Computed values

BaAg2Sn2 (space group I4/mmm), +1.5% biaxial strain in the (100) plane
functional: optB88-vdW
volume: 29.1 Å³/atom
expt.: unstrained BaAg2Sn2 (I4/mmm): volume 26.26 Å³/atom (diffraction)

InGa$_2$AsSb$_2$ (space group P3m1), (10-10)-plane biaxial strain: -1.5%
functional: DFT-r2SCAN
volume: 28.4 Å³/atom

Rb$_4$H$_2$O$_2$BrCl (space group Pm)
functional: optPBE-vdW
volume: 25.8 Å³/atom

LaYBiSe (space group Cm)
functional: DFT-PBEsol
volume: 28.8 Å³/atom

Bi$_2$O$_2$Se (space group I4/mmm), +0.5% uniaxial deformation along [100]
functional: GAM
volume: 20.2 Å³/atom
expt.: unstrained Bi2O2Se (I4/mmm): volume 18.49 Å³/atom (diffraction)

LaAgAs (space group P-6m2)
functional: SevenNet-0 (machine-learned potential)
volume: 24.3 Å³/atom

LaGa3Al2 (space group P-3m1)
functional: MS2
volume: 19.8 Å³/atom

TiPtSSe3 (space group Pm)
functional: r2SCAN+D3(BJ)
volume: 20.9 Å³/atom

HfTaVC2 (space group C2)
functional: MS-B86bl
volume: 13.0 Å³/atom

omega-Ti
functional: DFT-HSE06
volume: 16.9 Å³/atom
expt.: Ti (P63/mmc): volume 17.66 Å³/atom (diffraction)

AgSc$_2$Au (space group Fm-3m)
functional: PET-OMAD-S (machine-learned potential)
volume: 19.0 Å³/atom

Na$_2$Se (space group P-3m1)
functional: DFT-r2SCAN
remark: doubtful
volume: 29.2 Å³/atom
expt.: Na2Se (Fm-3m): volume 26.31 Å³/atom (diffraction)